First-principles data

Crystal	Symmetry	Case	Theory	Remark	Result	measured
GeSiO4	F-43m	-	GW (G0W0 from PBE)	-	calculated lowest direct bandgap 7.145 eV	-
hexagonal K3Bi	P63/mmc	on the lattice of K3Sb	MS2	-	calculated VBM–CBM gap 0.33 eV	-
NiAs2	Fm-3m	+1% uniaxial strain along [110]	MACE-MPA-0 (machine-learned potential)	-	lowest ω_opt(Γ) (< 0 if imaginary) 128.2 cm-1	-
Cs2AgInBr3Cl3	Cmmm	-	r²SCAN	-	formation energy -1.53 eV atom⁻¹	-
Sc4Fe7Ge6	Im-3m	-	GGA-PBE	-	volume per atom 14.7 Å^3/atom	-
Hf3Si3N8	P-6	-	GGA-PBE	doubtful	directionally averaged hole effective mass (harmonic mean) 3.336 mₑ	-
thenardite (Na2SO4)	Fddd	-	r²SCAN	-	volume per atom 12.3 Å^3/atom	volume 12.67 Å³/atom (diffraction)
NaCoF4	Cmmm	-1.5% biaxial strain in the (001) plane	MACE-MPA-0 (machine-learned potential)	-	E_strained − E_unstrained 1.528 meV atom⁻¹; mean biaxial stress (tension positive) -1.199 GPa	-
RhPtAl2	P4/mmm	-	PW91	doubtful: it includes the strain energy of another functional's geometry	formation energy -0.97 eV atom⁻¹	-
Sc3InN4	R-3m	-3% biaxial strain in the (0001) plane	GGA-PBEsol	-	out-of-plane strain ε_⊥ for the (0001) orientation 1.562 %	-
NaGe3P3	Pmc21	-	GGA-PBE	-	electron effective mass m* 0.40 mₑ	-
beta-yttrium disilicate	C2/m	-1.5% biaxial strain in the (001) plane	GGA-PBEsol	-	directionally averaged hole effective mass (harmonic mean) 2.696 mₑ; E_strained − E_unstrained 3.896 meV atom⁻¹; mean biaxial stress (tension positive) -3.174 GPa	-
Cu2SiO4	I4_1/amd	-1.5% uniaxial strain along [001]	GGA-PBEsol	-	lattice parameter along the a axis 5.408 angstrom; length of lattice vector c 9.998 angstrom; crystal density 4.978 g cm⁻³; average distance from each atom to its closest neighbor 1.728 angstrom; shortest O–neighbor distance in the first coordination shell 1.648 angstrom; d_max from O to its first coordination shell 1.648 angstrom	-
Ru2Co3Al5	P-6m2	-	GGA-PBE	-	electronic density of states near the Fermi level (within about 0.2 eV) 0.844 states/eV per atom; spin polarization near the Fermi level -13.05 %; largest atomic spin magnetic moment 1.014 Bohr magnetons	-
AuBr	P42/ncm	-1.2% biaxial strain in the (001) plane	r2SCAN+D3(BJ)	-	volume per atom 27.2 Å^3/atom	unstrained AuBr (P42/ncm): volume 28.02 Å³/atom (diffraction)
Mo2SSe3	P-6m2	-0.75% biaxial strain in the (0001) plane	HSE06@PBE	-	calculated VBM–CBM gap 0.85 eV	-